Simulation summary

RPBE predicts that cubic ZrTe3O8 (Ia-3) has a cell length a of 11.931 Å. Experimentally, it has a = 11.308 Å (293 K, diffraction).
OFR2 gives MoF5 (C2/m) a cell length a of 9.484 Å, a unit-cell parameter b of 14.190 Å, a lattice parameter c of 5.057 Å and a unit-cell angle β of 97.07 degrees. As measured, MoF5 (C2/m) has a = 9.472, b = 14.12, c = 5.086 Å (single crystal, 100 K, single-crystal XRD, on the paper's own axes).
GGA-PBEsol gives cubic GaMo4S8 (F-43m) a cell length a of 9.665 Å. Experiment gives it a = 9.73 Å (single crystal, X-ray diffraction).
r²SCAN predicts that α-TiAu has a cell length a of 3.332 Å and a lattice parameter c of 6.097 Å. As measured, it has a = 3.33 Å (TiCu type (B11), room-temperature phase).
vdW-DF3-opt2 predicts that wolframite-type MgWO4 has a cell length a of 4.694 Å, a unit-cell parameter b of 5.702 Å, a lattice parameter c of 4.941 Å and a unit-cell angle β of 90.50 degrees. In experiments on it, a = 4.689, b = 5.675, c = 4.928 Å (wolframite, powder x-ray diffraction, on the paper's own axes).
MS2 predicts that α-Ti (P6_3/mmc) has a cell length a of 2.928 Å and a lattice parameter c of 4.631 Å. As measured, it has a = 2.95, c = 4.686 Å.
vdW-DF3-opt2 predicts that hcp CrH has a cell length a of 2.658 Å and a lattice parameter c of 4.320 Å. Experimentally, CrH (P63/mmc) has a = 2.719, c = 4.433 Å (powder, 8 K, neutron diffraction).
rev-vdW-DF2 predicts that wurtz-stannite AgCd2GaS4 has a cell length a of 8.167 Å, a unit-cell parameter b of 6.937 Å and a lattice parameter c of 6.650 Å. In experiments on AgCd2GaS4 (Pmn21), a = 8.139, b = 6.939, c = 6.601 Å (on the paper's own axes).